First-principles data

- K₂ClBr (space group R3̄m), -1% equibiaxial strain in (0001): vdW-DF2 lowest Γ-point phonon frequency excluding acoustic modes (imaginary reported as negative) 91.26 1/cm
- indium gallium oxide (InGa₃O₆) (space group R3), under uniaxial strain of -1.2% in the [0001] direction: HSE06@PBE calculated E_g (direct) 3.616 eV [measured: In0.5Ga1.5O3 (alloy, monoclinic beta-Ga2O3 type (dominant), C2/m): band gap 4.55 eV (film)]
- aluminum indium nitride (AlInN₂) (space group R3̄m), uniaxial ε_[0001] = +2.25%, ε_⊥ = 0: SCAN energy relative to the unstrained structure 7.159 meV per atom, uniaxial stress σ (positive in tension) 10.90 GPa
- Mn-Fe compound MnFe₂ (space group C2/m), under uniaxial strain of +2.4% in the [001] direction: DFT-PBEsol maximum distance from Mn to its first-shell neighbors 2.521 Å, ⟨ε_⊥⟩ -0.511 %
- ilmenite CdTiO3 (space group R-3): DFT (LDA) (remark: doubtful: it includes the strain energy of another functional's geometry) total energy with respect to the Imma structure -36.02 meV per atom
- hafnium zirconium oxide (HfZrO₄) (space group P4̄m2), [110]–[001] shear strain: +3.38%: PW91 (remark: doubtful) harmonic mean of the directional hole effective masses 1.628 m0
- scandium indium nitride (Sc₇InN₈) (space group C2/m), +1% equibiaxial strain in (010): DFT-PBE maximum distance from In to its first-shell neighbors 2.365 Å, strain component in the direction normal to (010) -0.468 %
- MoPtSeTe₃ (space group P3m1): DFT (r2SCAN) near-Fermi-level density of states (DOS, window half-width ≈ 0.2 eV) 0.387 states/eV per atom
- gallium indium nitride (GaInN₂) (space group Cm), lattice fixed to that of ScInN₂: DFT-PBEsol mean NN distance 2.083 Å, average distance from the Ga site to its 6 nearest neighbors 2.257 Å
- Ge₃Si (space group C2/m), under uniaxial strain of +3% in the [001] direction: DFT-PBE lowest Γ-point phonon frequency excluding acoustic modes (imaginary reported as negative) 62.01 1/cm
- barium manganese mercury sulfide (Ba₂MnHgS₄) (space group P4/mmm), moments aligned ferromagnetically: DFT-PBE magnetization M 0.5 μB/atom
- silver antimonide (Ag₃Sb) (space group Pmm2), under uniaxial strain of -1% in the [001] direction: DFT-PBEsol calculated VBM–CBM gap 0.0 eV [measured: unstrained Ag3Sb (phase not stated): band gap 0 eV (metallic, no gap)]
- GaAlIn₄Sc₄N₁₀ (space group Pm): HSEsol calculated E_g (direct) 2.948 eV
- titanium niobium aluminum carbide (Ti₃Nb₃Al₂C₄) (space group P3m1), under uniaxial strain of -1% in the [112̄0] direction: DFT-PBEsol ⟨ε_⊥⟩ 0.240 %
- Al₂PAs (space group R3m), +0.5% equibiaxial strain in (0001): DFT (r2SCAN) energy relative to the unstrained structure 0.612 meV per atom, mean in-plane stress σ_∥ (positive = tensile) 0.932 GPa
- lithium hafnium tungsten oxide (Li₂HfWO₆) (space group R3), under uniaxial strain of -4.5% in the [0001] direction: HSE06@PBE calculated E_g (direct) 4.983 eV
- Co2P (space group Pnma): SevenNet-0 (machine-learned potential) V/N 11 Å3/atom [measured: volume 10.92 Å³/atom (diffraction)]
- manganese selenide (MnSe) (space group R3̄m), +1% equibiaxial strain in (112̄0): HSEsol highest spin moment of any atom 4.397 Bohr magnetons
- NbAsP (space group Cm), under uniaxial strain of -1.5% in the [010] direction: DFT-PBEsol near-Fermi-level density of states (DOS, window half-width ≈ 0.4 eV) 0.157 states/eV per atom, energy relative to the unstrained structure 2.744 meV per atom, uniaxial stress σ (positive in tension) -3.271 GPa
- indium gallium aluminum nitride (InGa₂Al₃N₆) (space group P3m1), -1.6% equibiaxial strain in (101̄0): DFT (r2SCAN) (remark: without LO-TO splitting) highest Γ-point phonon frequency 861 1/cm
- molybdenum chromium carbide (MoCrC₂) (space group P6₃/mmc): DFT-PBE (remark: doubtful: it includes the strain energy of another functional's geometry) ΔE_f 0.0 eV atom⁻¹
- iron selenide (FeSe), two-dimensional structure: DFT-PBEsol (remark: doubtful) a-axis lattice constant 3.620 Å, mean NN distance 2.277 Å, distance between the outermost atomic planes 2.764 Å
- MoSeTe (space group Pm), +0.8% equibiaxial strain in (001): vdW-DF-C09 conduction-band effective mass 0.87 m0
- calcium magnesium zinc arsenide (CaMgZn₄As₄) (space group P2/m), [100]–[010] shear strain: +0.75%: mBJ calculated E_g (direct) 0.940 eV